rhombohedral CsAsF₆ in R3̄ was studied in r²SCAN+rVV10, where its net moment equals 0.00 μB/atom.
Within r²SCAN+rVV10, olivine-type Ca₂SiS₄ is found to have a net moment of 0.00 μB/atom.
Within HSE, orthorhombic ZnSnN₂ in Pna2₁ is found to have a net moment of 0.00 μB/atom.
monoclinic ZrSe₂S in P2₁/m was studied in r²SCAN+rVV10, where its net moment equals 0.00 μB/atom.
monoclinic RbBi₄Se₇ in C2/m was studied in r²SCAN, where its net moment equals 0.00 μB/atom.
Within r²SCAN, cubic SrLa₂O₄ in Fd3̄m is found to have a net moment of 0.00 μB/atom.
Ba7Hg31 in P-6m2 was studied in r²SCAN, where its net moment equals 0.00 μB/atom.
monoclinic Pd₇Al₃ in C2/m was studied in r²SCAN, where its net moment equals 0.00 μB/atom.
Within MS2, δ-TiN is found to have a net moment of 0.00 μB/atom.
tetragonal Ba₆Ga₂O₈(O₂) in I4/m was studied in r²SCAN, where its net moment equals 0.00 μB/atom.
AuCu3-type LaSn₃ was studied in r²SCAN, where its net moment equals 0.00 μB/atom.
Within r²SCAN, rhombohedral ScIn₃Se₆ in R3 is found to have a net moment of 0.00 μB/atom.
double perovskite NaCa₂IO₆ was studied in r²SCAN+rVV10, where its net moment equals 0.00 μB/atom.
CeNi3Zn2 in P6/mmm was studied in r²SCAN (remark: the magnetic order is undecided), where its net moment equals 0.00 μB/atom.
ThCr2Si2-type LaCo₂P₂ was studied in r²SCAN (remark: the magnetic order is undecided), where its net moment equals 0.00 μB/atom. When it is measured, the net moment is 0.184 μB/atom (at 2 K, from Arrott plots of the magnetisation, on a single crystal).
Within r²SCAN+rVV10, tetragonal NaSc₃Te₄ in I4/mmm is found to have a net moment of 0.00 μB/atom.
GaTi6N4 in Cmcm was studied in r²SCAN, where its net moment equals 0.00 μB/atom.
Within r²SCAN+rVV10, orthorhombic KBaPSe₄ in Pnma is found to have a net moment of 0.00 μB/atom.
Within HSE, rhombohedral TlGe₃SbTe₅ in R3m is found to have a net moment of 0.00 μB/atom.
triclinic Li₂Mo₃S₄ in P1 was studied in r²SCAN+rVV10, where its net moment equals 0.00 μB/atom.
Ag16ScGa15Se24S8 in P1 was studied in HSE, where its net moment equals 0.00 μB/atom.
monoclinic V₂O₅ in C2/m was studied in r²SCAN+rVV10, where its net moment equals 0.00 μB/atom.
TiNiSi-type MnCoSi was studied in r²SCAN, where its net moment equals 1.32 μB/atom.
Within r²SCAN, monoclinic Cd₁₅RhO₈Te₈ in C2 is found to have a net moment of 0.00 μB/atom.
Within r²SCAN, hexagonal Pt₂Sn₃ in P6₃/mmc is found to have a net moment of 0.00 μB/atom.
monoclinic InSbSe in Pm was studied in r²SCAN+rVV10, where its net moment equals 0.00 μB/atom.
Within r²SCAN+rVV10, orthorhombic HoBiS₃ in Pnma (remark: 4f moments left out) is found to have a net moment of 0.00 μB/atom.
Within r²SCAN, tetragonal Ca₂MnO₄ in I4₁/acd is found to have a net moment of 0.00 μB/atom.
Cr2AlB2 in Cmmm was studied in r²SCAN, where its net moment equals 0.00 μB/atom.
NdTaO4 in P2/c was studied in HSE (remark: 4f moments left out), where its net moment equals 0.00 μB/atom.
Within r²SCAN+U, triclinic BiNiVO₅ in P1̄ is found to have a net moment of 0.00 μB/atom.
rhombohedral FeCo₃Ni₃ in R3m was studied in r²SCAN, where its net moment equals 1.49 μB/atom.